PET-OMat-S (machine-learned potential) run on Ta2InSe2S2 (Cc), Cc order with 71% unlike pairs finished: Hill shear modulus = 17.83 GPa, E_VRH = 43.87 GPa, highest zone-center phonon frequency of the computed cell = 348.1 cm⁻¹, E − E(Imm2 ordering) = 2.271 meV per atom, Poisson's ratio (Voigt–Reuss–Hill average) = 0.230, polycrystalline P-wave velocity = 2.745 km/s
DFT (PBEsol) run on V2Pt3 (Immm), +1.5% biaxial strain in the (100) plane finished: electronic density of states near the Fermi level (within about 0.2 eV) = 0.820 states/eV per atom, total energy per atom referenced to zero strain = 10.91 meV per atom, average in-plane stress (tensile positive) = 8.169 GPa
PBEsol+DMFT run on FeB (Cmcm), +1.5% uniaxial strain along [010] finished: largest lasting magnetic moment of any d shell in the paramagnetic regime = 0.835 μ_B, largest instantaneous d-electron local moment = 1.854 μ_B, quasiparticle mass enhancement = 2.429
RS-DDH run on NO2 (P-1), at 3 GPa finished: calculated direct gap Eg,dir = 5.916 eV
DFT (r2SCAN) run on Ag3Cu3Ga2 (Pmmm), on the lattice of Pd3Cu3Ga2 finished: bulk modulus = 183 GPa
DFT (r2SCAN) run on BiBr3 (R-3) finished: electron band mass = 0.76 mₑ
DFT (r2SCAN) run on TaCo (P4/nmm) finished: ρ = 14.12 g cm⁻³, mean nearest-neighbour (NN) spacing = 2.517 Å, a-axis length = 3.142 Å, lattice parameter c = 5.716 Å, average of the 14 shortest interatomic distances from the Co site = 2.787 Å
hybrid DFT (HSE06) run on BaLaP2O8 (P-3m1), on the lattice of BaScP2O8 finished: calculated VBM–CBM gap = 0.00 eV
MACE-MPA-0 (machine-learned potential) run on monoclinic In2Ge2O7 finished: V/N = 13.5 Å^3/atom; vs measured: volume 12.54 Å³/atom (diffraction)
DFT (r2SCAN) run on SrNbF6 (Fm-3m), -3.6% uniaxial strain along [110], other dimensions held finished: reflectivity R(λ = 589 nm) = 2.760 %, n at 589 nm = 1.398, optical extinction coefficient at a wavelength of 589 nm = 0.003, n at 193 nm = 1.697, optical extinction coefficient at a wavelength of 193 nm = 0.006
HSEsol run on ZrO2 (P42/nmc) finished: calculated VBM–CBM gap = 5.66 eV; vs measured: band gap 5.8 eV (tetragonal)
MACE-MPA-0 (machine-learned potential) run on ZrTiFe7 (Cm) finished: V/N = 13.3 Å^3/atom